Calculated properties

We ran rSCAN on lead titanium tin selenide (PbTi2SnSe6) (P4/mmm) (remark: doubtful: it includes the strain energy of another functional's geometry) and found that its E_f is -0.63 eV per atom. We ran PBE on ruthenium nickel germanide (RuNiGe2) (P4/mmm) (biaxial ε_∥ = +1.5%, (001) plane) (remark: without LO-TO splitting) and found that its top zone-centre optical mode is 245 cm-1. We ran r²SCAN on Cd3Se2Te (P63mc) and found that its theoretical bandgap is 0.60 eV. We ran HSE06@PBE on zinc-blende GaP (F-43m) and found that its theoretical minimum direct band gap is 2.772 eV. Measurements on GaP (F-43m) find a smallest direct gap of 2.78 eV (E0 end point of the alloy series).